First-principles data

Task: estimate the WC result for Ga2AsSb (space group P3m1) (+2.4% uniaxial strain along [11-20]).
Answer: atomic volume 26.1 Å^3/atom

Task: estimate the vdW-DF-cx result for Sr₃SSe₂ (space group Immm).
Answer: atomic volume 29.2 Å^3/atom

Q: What does HISS give for hexagonal Mn₃Ge (space group P6₃/mmc) (under biaxial strain of +2.4% in the (0001) plane)?
A: The atomic volume is 17.7 Å^3/atom.

Q: What does r2SCAN give for MgAs₂O₆ (space group P-31m)?
A: The atomic volume is 9.9 Å^3/atom.

Task: estimate the optPBE-vdW result for HfCa₂S₄ (space group I4/mmm).
Answer: atomic volume 24.7 Å^3/atom

Q: What does rVV10 give for orthorhombic HgO?
A: The atomic volume is 17.1 Å^3/atom.
In the lab, HgO (Pnma) shows a volume of 16.07 Å³/atom (diffraction).

Task: estimate the PBEsol result for GaAlIn₂TeSe₃ (space group Cm).
Answer: atomic volume 26.7 Å^3/atom

Task: estimate the r2SCAN+rVV10+SOC result for TlF (space group P4/nmm).
Answer: atomic volume 20.2 Å^3/atom
In the lab, TlF (P4/nmm) shows a volume of 21.91 Å³/atom (diffraction).